Computed values

* rutile-type manganous fluoride: PBE maximum site-projected spin moment 4.852 μ_B; vs expt.: ordered moment 5 μB (rutile, for Mn)
* Co3Rh3ScP4 [P-6m2, No. 187]: PBE maximum site-projected spin moment 0.000 μ_B
* Fe3S4 (triiron tetrasulfide) [F-43m, No. 216]: r2SCAN maximum site-projected spin moment 1.640 μ_B; vs expt.: Fe3S4 (Fd-3m): ordered moment 3 μB (for Fe, 10 K, neutron powder diffraction)
* spinel magnesium thiochromite: HSE06 maximum site-projected spin moment 3.069 μ_B
* NiW2P3 [C2/m, No. 12]: PBE maximum site-projected spin moment 0.000 μ_B
* Fe3V3Ta6C2 [Imm2, No. 44]: PBE maximum site-projected spin moment 1.800 μ_B
* NbNi2Li3O6 [C2/m, No. 12]: PBE+U maximum site-projected spin moment 1.770 μ_B
* MgCoO2 [P3m1], on the lattice of MgMnO2: WC maximum site-projected spin moment 2.407 μ_B